## (11$\bar{2}$0)-oriented ordered AlP$_{0.5}$As$_{0.5}$ surface (R3m, rhombohedral), film 9.9 angstroms in thickness
LDA results
IP: 5.67 eV

## galena (lead sulfide) (Fm$\bar{3}$m, cubic), (001) facet, film 9.0 angstroms in thickness
PBE results
CBM depth below vacuum: 3.52 eV
experimental value: PbS (Fm-3m): electron affinity = 4.6 eV (300 K)

## (001)-oriented TiMo$_{2}$Si$_{6}$ surface (C222, orthorhombic), film 13.0 angstroms in thickness
r2SCAN results
WF: 4.29 eV

## 1T'-molybdenum ditelluride
PBE+D3(BJ) results
average volume per atom: 24.2 Å3/atom
experimental value: MoTe2 (P63/mmc): volume = 24.96 Å³/atom (diffraction)

## Hf$_{4}$C$_{3}$N (Pm$\bar{3}$m, cubic)
SCAN results
calculated E$_{g}$: 0.00 eV

## (010)-oriented GeHfO$_{4}$ surface (P2$_{1}$/m, monoclinic), film 7.8 angstroms in thickness
PBE results
IP: 7.13 eV

## (11$\bar{2}$0)-oriented ordered InP$_{0.2}$As$_{0.4}$Sb$_{0.4}$ surface (R3m, rhombohedral), film 8.9 angstroms in thickness
PBE results
surface formation energy: 0.36 J m⁻²

## HfTaC$_{2}$ (R$\bar{3}$m, rhombohedral)
PBE results
unit cell dimension a: 3.216 Å
lattice constant c: 15.83 Å

## MgCd2SeTe2 (P3m1)
r2SCAN results
unit cell dimension a: 4.498 Å
lattice constant c: 11.04 Å
density ρ: 5.006 g/cm³
mean nearest-neighbour (NN) spacing: 2.736 Å
closest atom–atom distance: 2.670 Å

## TaFeSb (I-4m2), neutral Ta-on-Fe antisite, under -0.5% of biaxial strain in the (001) plane (on the ordered crystal's own axes), 24-atom cell, from the pure elements
PBEsol results
formation energy E$_{f}$: 5.62 eV

## In$_{3}$Al$_{3}$P$_{3}$Sb$_{2}$As (Pmm2, orthorhombic)
PBE results
density ρ: 4.332 g/cm³
mean nearest-neighbour (NN) spacing: 2.525 Å
unit cell dimension a: 4.203 Å
cell length b: 12.91 Å
lattice constant c: 5.909 Å
mean As–neighbor distance (4 nearest neighbors): 2.653 Å

## Al3AsSb2 (Imm2), neutral Sb-on-As antisite, 30-atom cell, from the pure elements
LDA results
formation energy E$_{f}$: 0.64 eV

## AgO (I41/a), neutral O interstitial, 32-atom cell, Ag-rich
PBEsol results
formation energy E$_{f}$: 1.29 eV

## HfTaTe$_{4}$ (P2/m, monoclinic), point defect $\mathrm{Sb_{Te}}$ (next to 2 Hf and 1 Ta), 1/16 substitution
rev-vdW-DF2 results
substitutional energy: 0.97 eV

## W$_{2}$Cr$_{5}$ (C2/m, monoclinic)
r2SCAN results
enthalpy of formation: 0.29 eV atom⁻¹

## ZrTi$_{2}$TaSi$_{8}$ (Pmm2, orthorhombic)
MACE-MPA-0 (machine-learned potential) results
enthalpy of formation: -0.53 eV atom⁻¹

## β-TiCl3 (P63/mcm), neutral Cl interstitial, 24-atom cell, Ti-rich
LDA results
remark: doubtful: it includes the strain energy of another functional's geometry
formation energy E$_{f}$: 2.04 eV

## AlP (I-4m2), under -2% of biaxial strain in the (001) plane
r2SCAN results
calculated widest band gap in the vicinity of the Fermi level: 1.731 eV
calculated gap between the highest occupied and lowest unoccupied levels: 1.731 eV
experimental value: unstrained AlP (adamantine, F-43m): band gap = 2.41 eV (300 K)

## (11$\bar{2}$0)-oriented zinc silicon nitride surface (P3m1, trigonal), film 7.6 angstroms in thickness
optB88-vdW results
IP: 5.43 eV

## tungsten disulfide, point defect $\mathrm{Te_{S}}$ in a sheet, 1/24 substitution
GFN1-xTB (tight binding) results
calculated widest band gap in the vicinity of the Fermi level: 2.152 eV
calculated gap between the highest occupied and lowest unoccupied levels: 2.152 eV

## (10$\bar{1}$0)-oriented YPtGa surface (P$\bar{6}$2m, hexagonal), film 6.3 angstroms in thickness
PBEsol results
surface formation energy: 1.64 J m⁻²

## (010)-oriented Hg$_{3}$S$_{2}$Se surface (Cm, monoclinic), film 12.6 angstroms in thickness
PET-MAD-S 1.6 (machine-learned potential) results
surface formation energy: 0.20 J m⁻²

## (001)-oriented pyrite iron diselenide surface, film 5.7 angstroms in thickness
PBE results
remark: doubtful
calculated direct band gap: 0.157 eV

## ordered Zr$_{0.5}$Ti$_{0.5}$O$_{2}$ (C2/m, monoclinic), vanadium at the Ti position, 1/6 substitution
PBEsol results
substitutional energy: 2.44 eV